Computed values

GGA-PBEsol run on rhombohedral Si3C [R3m], -3% axial strain in the [0001] direction (remark: doubtful: the k-mesh, or the interpolation on it, may be too coarse) finished: unit-cell edge length a = 3.364 Å, mass density = 2.794 g/cm³, average nearest-neighbor distance ⟨dNN⟩ = 2.008 Å, distance from carbon to the closest atom in its first coordination shell = 1.894 Å, largest C–ligand distance in the first coordination shell = 2.012 Å
r²SCAN run on CdZnSe2 [P-4m2] finished: unit-cell edge length a = 4.147 Å, unit cell dimension c = 5.970 Å, mass density = 5.431 g/cm³, average nearest-neighbor distance ⟨dNN⟩ = 2.515 Å, distance from zinc to the closest atom in its first coordination shell = 2.473 Å, largest Zn–ligand distance in the first coordination shell = 2.473 Å
GGA-PBEsol run on tetragonal BaAl4 [I4/mmm], at 4 GPa finished: unit-cell edge length a = 4.415 Å, unit cell dimension c = 11.09 Å, mass density = 3.771 g/cm³, average nearest-neighbor distance ⟨dNN⟩ = 2.778 Å, distance from aluminum to the closest atom in its first coordination shell = 2.602 Å, largest Al–ligand distance in the first coordination shell = 2.652 Å [lab value: BaAl4 (tetragonal, I4/mmm) at ambient pressure: a = 4.539, c = 11.17 Å; BaAl4 (I4/mmm) at ambient pressure: density 3.54 g/cm³ (X-ray density)]
GGA-PBEsol run on orthorhombic Y3TaO7 [C222_1], ε_biax = -3% in the (001) plane finished: unit-cell edge length a = 7.242 Å, lattice parameter b = 10.12 Å, unit cell dimension c = 7.568 Å, mass density = 6.699 g/cm³, average nearest-neighbor distance ⟨dNN⟩ = 2.069 Å, distance from tantalum to the closest atom in its first coordination shell = 1.957 Å [lab value: Y3TaO7 (C2221): a = 7.424, b = 10.476, c = 7.452 Å (diffraction, on the paper's own axes)]
GGA-PBE run on rhombohedral GaAlAsSb [R3m] finished: unit-cell edge length a = 4.223 Å, unit cell dimension c = 20.76 Å, mass density = 4.559 g/cm³, average nearest-neighbor distance ⟨dNN⟩ = 2.547 Å, distance from antimony to the closest atom in its first coordination shell = 2.627 Å, largest Sb–ligand distance in the first coordination shell = 2.691 Å
PBE+U run on tetragonal FeMnSbO6 [P4_2nm] finished: unit-cell edge length a = 4.624 Å, unit cell dimension c = 9.173 Å
PBE+U run on orthorhombic MgGdPb [Pnma] finished: unit-cell edge length a = 7.690 Å, lattice parameter b = 4.612 Å, unit cell dimension c = 9.200 Å
GGA-PBE run on RbNdFe4As4 [P4/mmm] finished: unit-cell edge length a = 3.984 Å, unit cell dimension c = 12.28 Å
r²SCAN run on PbSrSn2O6 [P-6m2], at 1.5 GPa finished: unit-cell edge length a = 5.642 Å, unit cell dimension c = 5.418 Å, mass density = 6.985 g/cm³, average nearest-neighbor distance ⟨dNN⟩ = 2.226 Å, distance from tin to the closest atom in its first coordination shell = 2.075 Å, largest Sn–ligand distance in the first coordination shell = 2.080 Å
PBE+U run on BaSrV3O9 [Cc] finished: unit-cell edge length a = 7.800 Å, lattice parameter b = 16.63 Å, unit cell dimension c = 7.135 Å, angle β between the conventional lattice vectors a and c = 119.7 °
GGA-PBEsol run on orthorhombic W2MoO9 [Cmmm], ε_biax = +2% in the (001) plane finished: unit-cell edge length a = 7.551 Å, lattice parameter b = 13.04 Å, unit cell dimension c = 3.793 Å, mass density = 5.402 g/cm³, average nearest-neighbor distance ⟨dNN⟩ = 1.913 Å, distance from tungsten to the closest atom in its first coordination shell = 1.897 Å
GGA-PBEsol run on orthorhombic V3Si4As2 [C222] finished: unit-cell edge length a = 4.608 Å, lattice parameter b = 7.974 Å, unit cell dimension c = 6.452 Å, mass density = 5.814 g/cm³, average nearest-neighbor distance ⟨dNN⟩ = 2.480 Å